First-principles data

When α-Al2O3 (space group R-3c) is calculated with BEEF-vdW, the polycrystalline shear modulus G is 146 GPa, the Young's modulus (isotropic average) is 362 GPa, the Poisson's ratio of a randomly oriented polycrystal is 0.239, the second-order elastic constant C11 is 453 GPa, the second-order elastic constant C12 is 149 GPa and the second-order elastic constant C13 is 105 GPa. In experiments on Al2O3 (R-3c), the shear modulus is 163 GPa (corundum, polycrystal, 298 K), the Young's modulus is 380 GPa (α), the Poisson's ratio is 0.26 (hexagonal, ceramic), the C11 is 497.1 GPa (rhombohedral, single crystal), the C12 is 163.97 GPa (trigonal, single crystal, 300 K) and the C13 is 115 GPa (sapphire (corundum), 298 K).
We ran PBE0 on titanium nitride and found that its θD is 962 K. As measured, TiN (Fm-3m) has a Debye temperature of 636 K (rock-salt (B1)).
We ran DD-RSH-CAM with spin-orbit coupling on Cs3 Cu2 I5 (space group Pnma) (r2SCAN+rVV10 optimized structure) and found that its theoretical direct gap Eg^dir is 5.28 eV. Experiment gives it a band gap of 3.8 eV (single crystal).
We ran BLYP on europium iron garnet (space group Ia-3d) and found that its compression modulus is 122 GPa. In experiments on it, the bulk modulus is 155 GPa (garnet, single crystal, 298 K, from single-crystal stiffnesses).
When Ag1 K2 S4 V1 (space group Fddd) is calculated with vdW-DF3-opt2, the formation energy per atom is -1.00 eV atom⁻¹.
When perovskite neodymium scandate is calculated with LDA, the polycrystalline shear modulus G is 89.9 GPa, the Young's modulus (isotropic average) is 233 GPa, the Poisson's ratio of a randomly oriented polycrystal is 0.293, the second-order elastic constant C11 is 300 GPa, the second-order elastic constant C12 is 126 GPa and the second-order elastic constant C13 is 147 GPa.
When Magnéli phase tetravanadium heptoxide is calculated with GGA-PBEsol, the lattice parameter a is 5.484 Å, the lattice parameter b is 6.722 Å, the cell parameter along the c axis is 6.973 Å, the angle between the b and c axes is 64.33 °, the β is 70.52 ° and the angle between the a and b axes is 75.00 °. When it is measured, a = 5.504 Å (four-circle X-ray diffraction, on the paper's own axes).
When Na1 S2 Yb1 (space group R-3m) is calculated with r2SCAN+rVV10, the formation energy per atom is -1.93 eV atom⁻¹.